First-principles data

crystal	symmetry	system	theory	remark	result	experimental value
La3AsS3	P2_1/m, monoclinic	-0.8% uniaxial strain along [001]	WC	-	computed energy band gap 0.19 eV	-
C32H34N2O2S2	P-1, triclinic	-	r2SCAN+D3(BJ)	doubtful	unit cell dimension b 8.204 Å; lattice parameter c 15.86 Å	a = 5.055, b = 8.317, c = 16.473 Å (single crystal, 173 K, single-crystal X-ray diffraction, on the paper's own axes)
Ca4N2Se	Cmcm, orthorhombic	-	r²SCAN	-	enthalpy of formation -1.33 eV/atom	-
HgMg5Se4Te2	P3m1, trigonal	-	PET-OMat-S (machine-learned potential)	-	Hill-averaged shear modulus G_H 13.13 GPa; aggregate Young's modulus Y (VRH) 35.48 GPa; c11 58.59 GPa; c12 32.80 GPa; c13 27.96 GPa; c33 61.95 GPa	-
Bi4As3Se	Pm	-	DFT-LDA	-	enthalpy of formation -0.03 eV/atom	-
monoclinic HfO2	P21/c	-2.25% biaxial strain in the (001) plane	GGA-PBEsol	-	maximum first-shell bond length around hafnium 2.241 Å; (001) out-of-plane strain 2.274 %	-
Co3NiAl2	Cm	-	optB88-vdW	-	average DOS within approximately ±0.2 eV of the Fermi level 1.164 states/eV per atom; spin polarization P close to the Fermi level -44.09 %; maximum local spin moment 1.051 μ_B	-
CaB2S4	I4/m, tetragonal	-	r2SCANh	-	computed minimum direct band gap 3.825 eV	-
L21 Ni2CuSn	-	-	PET-OMat-S (machine-learned potential)	-	enthalpy of formation -0.14 eV/atom	-
ordered SrAgP0.5Sb0.5	P-6m2, hexagonal	at 1 GPa	MACE-MPA-0 (machine-learned potential)	-	average volume per atom 25.7 Å3/atom	-
SnPtS4	P2/m	-	rVV10	without LO-TO splitting	highest optical phonon frequency at Γ 316 cm-1	-
TiPtTe4	P2/m, monoclinic	-	vdW-DF-C09	doubtful: it includes the strain energy of another functional's geometry	enthalpy of formation -0.40 eV/atom	-